Calculations on rock salt yttrium arsenide [Fm-3m] with BLYP yield a volume of 25.9 Å³ per atom. In experiments on YAs (Fm-3m), the volume is 24.21 Å³/atom (diffraction).